- (0 1 0) orthorhombic Y$_{2}$Sc$_{3}$N$_{5}$ surface in Immm, orthorhombic, 9.3 Å thin film: MACE-MPA-0 (machine-learned potential) surface energy 1.17 J/m2
- (0 1 0) monoclinic GaAl$_{3}$S$_{6}$ surface in Cm, monoclinic, 7.2 Å thin film: HSE06@PBE calculated smallest direct gap 2.576 eV
- monoclinic YSc$_{2}$N$_{3}$ in C2/m, monoclinic: DFT (PBEsol) lattice constant a 5.652 Å, lattice constant b 9.770 Å, lattice constant c 3.247 Å
- tetragonal Al$_{2}$PSb in P$\bar{4}$m2, tetragonal, neutral copper interstitial defect, cell size N$_{atoms}$ = 32: DFT (PBE) largest shift of a host atom 0.118 Å
- cubic Li (lithium) in Im$\bar{3}$m, cubic: MEAM (force field) bulk modulus 16 GPa [experiment: bulk modulus = 12 GPa (298 K)]
- hexagonal WTaS$_{4}$ in P$\bar{6}$m2, hexagonal, neutral tantalum on the tungsten site, 24-site supercell, all Δμ = 0 relative to the elemental phases: SevenNet-l3i5 (machine-learned potential) (remark: doubtful: it includes the strain energy of another functional's geometry) formation energy -0.59 eV
- (1 1 0) cubic TiCo$_{2}$Be surface in Fm$\bar{3}$m, cubic, 7.9 Å thin film: DFT (PBEsol) density of states within about 0.2 eV of the Fermi level 0.659 states/eV per atom
- cubic Ba$_{4}$GeBr$_{4}$ in P$\bar{4}$3m, cubic, bromine-site sulfur (site 2 of 2), S doping level: 25%: DFT (PBEsol) mean distance from the doped site to its 4 nearest neighbours 2.971 Å, change in volume per atom -0.912 %
- rhombohedral GaIn$_{3}$O$_{6}$ in R3, rhombohedral: DFT (PBEsol) density 7.092 g/cm³, mean distance to the nearest neighbour 2.050 Å, lattice constant a 5.393 Å, lattice constant c 14.23 Å, mean distance from In to its 6 nearest neighbours 2.193 Å
- KIn2Ga2 in I4/mmm, (100) surface, 6.9 Å film: DFT (PBEsol) (remark: doubtful) density of states within about 0.2 eV of the Fermi level 0.465 states/eV per atom
- triclinic Ti$_{2}$NbSnS$_{8}$ in P$\bar{1}$, triclinic: PBE+D3(BJ) mean distance from Nb to its 6 nearest neighbours 2.463 Å
- (1 1 0) tetragonal Mg$_{3}$ZnO$_{4}$ surface in P4/mmm, tetragonal, 4.2 Å thin film: r2SCAN+D4 electron affinity 2.08 eV
- (0 1 0) orthorhombic Hf$_{4}$CN surface in Cmmm, orthorhombic, 7.6 Å thin film: DFT (PBEsol) (remark: doubtful: it includes the strain energy of another functional's geometry) surface energy 2.34 J/m2
- tetragonal La$_{2}$Y$_{2}$ScAl$_{3}$O$_{12}$ in P$\bar{4}$, tetragonal: DFT (PBEsol) volume 11.0 Å³/atom
- monoclinic TiVS$_{4}$ in P2/m, monoclinic, 2D form, layer count 2: PBE+D3(BJ) work function 5.61 eV
- orthorhombic Ta$_{3}$Hf$_{3}$Sb$_{2}$ in Pmm2, orthorhombic: DFT (PBE) density of states within about 0.4 eV of the Fermi level 1.007 states/eV per atom
- (1 0 0) tetragonal SnSi$_{2}$Ge$_{3}$ surface in I$\bar{4}$m2, tetragonal, 6.1 Å film with H-terminated surfaces: DFT (PBE) electron affinity 3.31 eV
- orthorhombic CdSn$_{5}$O$_{6}$ in Pmm2, orthorhombic: optB86b-vdW density of states within about 0.4 eV of the Fermi level 0.128 states/eV per atom
- MgZn2Te3 in P3m1: HSE06 hybrid DFT calculated widest gap near the Fermi level 2.236 eV, calculated gap between filled and empty levels 2.236 eV
- trigonal Hf$_{3}$WAl$_{2}$C$_{2}$ in P3m1, trigonal: revPBE density of states within about 0.4 eV of the Fermi level 0.352 states/eV per atom
- CoCu5 in P2/m, (001) surface, 18.5 Å film: DFT (PBEsol) density of states within about 0.2 eV of the Fermi level 0.649 states/eV per atom, spin polarisation near the Fermi level -45.81 %, largest spin moment on one atom 1.373 μB
- rhombohedral GaAlAsSb in R3m, rhombohedral: DFT-LDA (remark: doubtful: the gap is so narrow that the bands may be crossed or inverted) calculated band gap 0.12 eV
- LiGaS2 in R3m, neutral Ga interstitial, 28-atom cell, from the pure elements: DFT (PBE) formation energy 1.28 eV
- monoclinic PtPdSe$_{2}$S$_{2}$ in Pc, monoclinic, 2D form, layer count 1: rev-vdW-DF2 calculated smallest direct gap 1.134 eV
- tetragonal MnFeCo in I4mm, tetragonal: MEAM (force field) elastic constant C44 111.4 GPa, Poisson's ratio (Hill average) 0.357, longitudinal speed of sound in a polycrystal 5.606 km/s, transverse speed of sound in a polycrystal 2.642 km/s, elastic Debye temperature 390.9 K
- MnP-type platinum monogermanide: DFT-LDA volume 15.8 Å³/atom [experiment: volume = 16.08 Å³/atom (diffraction)]
- monoclinic SeS$_{2}$ (selenium disulfide) in C2, monoclinic: PBE+D4 volume 23.1 Å³/atom
- rhombohedral Sr$_{2}$PdPt$_{3}$ in R$\bar{3}$m, rhombohedral: AM05 (remark: doubtful: it includes the strain energy of another functional's geometry) energy of mixing from SrPt2 and SrPd2 in the Fd-3m structure -4.282 meV/atom
- 3R-MoSeS in R3m: GFN1-xTB (tight binding) (remark: doubtful: it relaxed to a cell whose proportions differ from the given one's by over 8%) calculated band gap 1.04 eV [experiment: MoSeS (Janus 1H monolayer, P3m1): optical gap = 1.75 eV (monolayer, 77 K, photoluminescence)]
- trigonal Hf$_{2}$TiCN$_{2}$ in P3m1, trigonal: DFT (PBE) lattice constant a 3.190 Å, lattice constant c 7.722 Å
- Ag$_{3}$In, (111)-oriented film, ~10 Å thick, outermost Ag replaced by Cd: PBE+D3(BJ) density of states within about 0.2 eV of the Fermi level 0.266 states/eV per atom
- TaVN2 in Imm2: DFT (PBEsol) shear modulus (Hill average) 252.6 GPa, Young's modulus (Hill average) 612.8 GPa, Poisson's ratio (Hill average) 0.213, longitudinal speed of sound in a polycrystal 7.852 km/s, transverse speed of sound in a polycrystal 4.742 km/s, elastic Debye temperature 734.2 K